Computed values

Compound; Symmetry; Functional; Remark; Maximum local moment m_max [μ_B]; net magnetization [T]; abs(P(EF)) [%]; min(E_non-FM) − EFM [meV per magnetic atom]; experimental value
La2RuIr5; #164; r2SCAN+rVV10; the magnetic order is undecided; 0.86; 0.08; 15; 0.0; -
ZrC8; P6/mmm; DFT (r2SCAN); the magnetic order is undecided; 0.37; 0.00; 0.00; -3; -
CsTa14Nb4W16S4; #123; DFT (r2SCAN); the magnetic order is undecided; 0.13; 0.02; 8; 0.0; -
MnCoNiGa; F-43m; DFT (r2SCAN); -; 3.38; 1.25; 66; 134; saturation moment per atom 1.117 μB (5 K, SQUID magnetometry)